Na2CaCd2Te4 (C2/m) | DFT (PBEsol) | volume: 30.8 Å³ per atom
As2Se2IBr (Pm) | HSE06+D3(BJ) | volume: 26.7 Å³ per atom
LaPd2Ga (P63/mmc) | DFT (r2SCAN) | volume: 20.6 Å³ per atom
tetragonal perovskite strontium stannate | DFT (r2SCAN) | volume: 13.2 Å³ per atom; vs experiment: SrSnO3 (Pnma): volume 13.07 Å³/atom (diffraction)
MgCdTe2 (P-4m2) | AM05 | volume: 34.3 Å³ per atom
TiMoAlN (P-6m2) | DFT (PBEsol) | volume: 12.9 Å³ per atom
Al4BSb5 (R3m) | DFT (r2SCAN) | volume: 27.3 Å³ per atom
barium zirconium selenide (BaZrSe3) (Cmmm) | r2SCAN+D3(BJ) | volume: 28.5 Å³ per atom
CsTl2InCl6 (R3) | hybrid DFT (HSE06) | volume: 36.4 Å³ per atom
hcp Fe (P63/mmc) | hybrid DFT (HSE06) | volume: 9.6 Å³ per atom; vs experiment: Fe (Im-3m): volume 11.64 Å³/atom (10 K, diffraction)
calcium cyanamide (CaCN2) (P63/mmc) | DFT-LDA | volume: 13.7 Å³ per atom; vs experiment: CaCN2 (R-3m): volume 14.54 Å³/atom (diffraction)
BaLaSn2O6 (Fm-3m) | DFT (PBEsol) | volume: 14.4 Å³ per atom